Calculated properties

Compound	Space group	Case	Method	Volume [A^3/atom]	lab value
LaCoIn4	Cmcm	-	SG4	22.2	-
hexagonal Ru2Te	P6_3/mmc, no. 194	-	HSE06	17.2	-
monoclinic Ge2MnSe4	C2/m, no. 12	parallel spin configuration	optB86b-vdW	21.9	-
monoclinic Li2GaMnSe4	P2/m, no. 10	AFM, alternating (001) planes	PBEsol	18.5	-
CdBi2O6	P-31m	-	PET-OMat-S (machine-learned potential)	14.9	CdBi2O6 (P321): volume 13.93 Å³/atom (diffraction)
Ni7SnAl4	P-3m1	-	HSE06	12.2	-
tetragonal Co4AgIr	P4/mmm, no. 123	-	PET-OMat-S (machine-learned potential)	12.7	-
tetragonal Bi4Ge3O12 (BGO)	I4/mmm, no. 139	-	rev-vdW-DF2	12.1	Bi4Ge3O12 (I-43d): volume 15.22 Å³/atom (diffraction)
antiperovskite Ba3SnO	Pm-3m, no. 221	+2.4% equibiaxial strain in (110)	PBEsol	32.4	unstrained Ba3SnO (Pm-3m): volume 32.34 Å³/atom (diffraction)
tetragonal Ni12AlSi3	P4/mmm, no. 123	uniaxial strain ∥ [001]: +4.5%	PBEsol	10.7	-
SrCuSb2	P4/nmm	-	PET-OMat-S (machine-learned potential)	26.6	-
trigonal In2Ga3Al3As8	P3m1, no. 156	P3m1 ordering, 30% unlike pairs	r2SCAN	24.2	-
hexagonal Hf3GeC2	P6_3/mmc, no. 194	-	PBEsol	14.4	-
rhombohedral CdMgSeTe	R3m, no. 160	-	LDA	29.2	-
trigonal SrScAg2Ga2	P-3m1, no. 164	uniaxial strain ∥ [0001]: +0.75%	HSE06	22.6	-
tetragonal Tl2NbBr2I4	I4/mmm, no. 139	-	r2SCAN	36.8	-